First-principles data

- ordered Ge0.5Si0.5O2 (No. 65): HSEsol computed band gap 4.64 eV
- AlZnPd6 (No. 123): DFT (PBEsol) computed band gap 0.00 eV
- alpha-CsHF2, (100) slab, 9.2 Å thick: DFT (LDA) computed band gap 6.52 eV
- Hf2SrBaO6 (No. 121), (100) slab, 5.8 Å thick: DFT (PBEsol) (remark: doubtful) computed band gap 3.52 eV
- SnMgN2 (No. 156): hybrid DFT (HSE06) computed band gap 0.73 eV; vs experimental value: SnMgN2 (alloy, Fm-3m): band gap = 2.3 eV
- α-CsCl, (110) slab, 11.2 Å thick: RPBE computed band gap 4.40 eV; vs experimental value: bulk CsCl (Pm-3m): band gap = 8.3 eV
- ordered Mg0.8Zn0.2O (No. 71): DFT (PBE) computed band gap 3.54 eV
- Al2SbP (P-4m2): PBE+D3(BJ) computed band gap 0.63 eV